Computed values

Crystal & Space group & Case & Functional & Remark & Calculated E$_{gap}$ [eV] & measured \\
\hline
Ti2IrRh & Cmcm & - & GGA-PBEsol & - & 0.0 & - \\
K4ThO4 & C2/m & (010) surface, 3.7 Å film & HSE & - & 2.1 & - \\
HgZn$_{4}$S$_{2}$Te$_{3}$ & R3m, #160 & - & mBEEF & - & 0.0 & - \\
Zr$_{6}$NO$_{2}$(001) surface & Pnnm, #58 & 9.7 Å thick layer & HSE & - & 0.0 & - \\
Ca3RhCu & Pmmn & - & HSE & - & 0.0 & - \\
LiYF4 & I41/a & - & r²SCAN+rVV10 & - & 8.9 & band gap 10.48 eV \\
BeCd$_{2}$SeTe$_{2}$(010) surface & Imm2, #44 & 8.5 Å thick layer & HSEsol & - & 2.0 & - \\
Nb2Pd & I4/mcm & - & BEEF-vdW & - & 0.0 & - \\
Co$_{2}$Ni$_{2}$Cu(10-10) surface & P-3m1, #164 & 4.3 Å thick layer & HSE & - & 0.0 & - \\
Sb$_{2}$SeTe$_{2}$ & P2/m, #10 & - & DFT-LDA & doubtful: the gap is so narrow that the bands may be crossed or inverted & 0.0 & Sb2SeTe2 (alloy, R-3m): band gap 0.38 eV (4.2 K, infrared transmission) \\
Pb$_{2}$Sn$_{4}$S$_{3}$Se$_{3}$(10-10) surface & P-3m1, #164 & 3.6 Å thick layer & HSE12 & - & 1.3 & - \\
TaO2 & P21/c & (010) surface, 4.8 Å film & HSE & - & 1.2 & TaO2 (P42/mnm): band gap 0.3 eV (film, spectroscopic ellipsometry) \\
TlHF$_{2}$ & C2/m, #12 & - & GGA-PBEsol & - & 3.6 & - \\
Ta$_{5}$W$_{3}$(110) surface & P4/mmm, #123 & 11.4 Å thick layer & r²SCAN & - & 0.0 & - \\
PtNiGe$_{2}$(010) surface & P2$_{1}$/m, #11 & 7.2 Å thick layer & GGA-PBEsol & - & 0.0 & - \\
PtS2 & R-3m & sheet, 3 layers & HSE06+D3 & - & 1.8 & PtS2 (1T layered, P-3m1): band gap 1.03 eV (few layers, film, 3.8 nm, 77 K, STS) \\
Mg$_{3}$Y$_{3}$Au$_{2}$Ag & P-62m, #189 & - & DFT-LDA & - & 0.0 & - \\
YInSe$_{3}$(010) surface & P2$_{1}$/m, #11 & 4.1 Å thick layer & GGA-PBEsol & - & 1.6 & - \\
BaSrSO & I-4m2, #119 & - & r²SCAN & - & 2.5 & - \\
TiMo$_{2}$S$_{6}$ & Cm, #8 & - & HSE06+D3(BJ) & doubtful & 0.4 & - \\
La$_{2}$Ru$_{2}$GeSi & P4mm, #99 & - & HSE & - & 0.0 & - \\
AgMnSe$_{2}$(11-20) surface & P-3m1, #164 & 7.5 Å thick layer & HSE & - & 0.0 & - \\
CuAlF$_{6}$ & R-3, #148 & - & SOGGA & - & 1.1 & - \\
PtNiAl$_{2}$ & - & thin film exposing the (110) face, ≈8 Å thick, Al → Ga substitution at the outermost Al sites & HSE & - & 0.0 & - \\